First-principles data

Crystal & Space group & Case & Method & Remark & Result & lab value \\
\hline
tetragonal Pb$_{3}$Sn$_{3}$S$_{2}$Te$_{4}$ & No. 99 & - & PBEsol & - & optical reflectance for 589 nm light 65.28 %; optical constant n at 589 nm 4.550; k at 589 nm 4.649; optical constant n at 193 nm 1.293; k at 193 nm 1.815 & - \\
tetragonal FeCo$_{4}$In$_{5}$ & No. 123 & - & PBEsol & - & optical reflectance for 589 nm light 41.12 %; optical constant n at 589 nm 2.200; k at 589 nm 2.169; optical constant n at 193 nm 1.254; k at 193 nm 2.829 & - \\
monoclinic Hf$_{2}$CN & No. 12 & at 4.5 GPa & r2SCAN & doubtful: two programs disagree under PBEsol & optical reflectance for 589 nm light 45.30 %; k at 589 nm 1.758; k at 193 nm 1.754 & - \\
Mg4CuGa & I422 & at 2 GPa & r2SCAN & - & optical reflectance for 589 nm light 79.20 %; optical constant n at 589 nm 1.721; k at 589 nm 5.069; optical constant n at 193 nm 0.364; k at 193 nm 1.714 & - \\
cubic Ba$_{2}$CdSeO$_{6}$ & No. 225 & - & LDA & - & optical reflectance for 589 nm light 15.03 %; optical constant n at 589 nm 2.219; k at 589 nm 0.290; optical constant n at 193 nm 2.712; k at 193 nm 1.179 & - \\
rhombohedral WTi$_{3}$S$_{4}$Se$_{4}$ & No. 160 & - & r2SCAN & - & optical reflectance for 589 nm light 33.19 %; optical constant n at 589 nm 2.435; k at 589 nm 1.667; optical constant n at 193 nm 1.478; k at 193 nm 1.798 & - \\
rhombohedral Zr$_{2}$Ta$_{3}$Cr & No. 166 & +1.2% uniaxial strain along [1-100] & WC & - & optical reflectance for 589 nm light 62.17 %; optical constant n at 589 nm 3.953; k at 589 nm 4.156; optical constant n at 193 nm 1.271; k at 193 nm 2.661 & - \\
Sr2MnTaO6 & Fm-3m & - & PBEsol & doubtful & optical reflectance for 589 nm light 17.39 %; optical constant n at 589 nm 2.362; k at 589 nm 0.365; optical constant n at 193 nm 1.720; k at 193 nm 1.441 & - \\
tetragonal SrCu$_{2}$Se$_{4}$ & No. 88 & - & PBEsol & - & optical reflectance for 589 nm light 40.57 %; optical constant n at 589 nm 1.644; k at 589 nm 2.018; optical constant n at 193 nm 1.669; k at 193 nm 1.529 & - \\
anatase titanium dioxide & - & -1% uniaxial strain along [100] & HSE06 & doubtful: two programs disagree under PBEsol & optical reflectance for 589 nm light 14.97 %; k at 193 nm 1.125 & - \\
4H-ZnS & P63mc & - & G0W0+BSE & - & optical reflectance for 589 nm light 19.10 %; optical constant n at 589 nm 2.553 & ZnS (F-43m): refractive index = 2.34 (at 671 nm) \\
Lu2IrCo & P4/mmm & at 5 GPa & r2SCAN & - & optical reflectance for 589 nm light 48.88 %; optical constant n at 589 nm 2.899; k at 589 nm 2.735; optical constant n at 193 nm 1.749; k at 193 nm 2.268 & - \\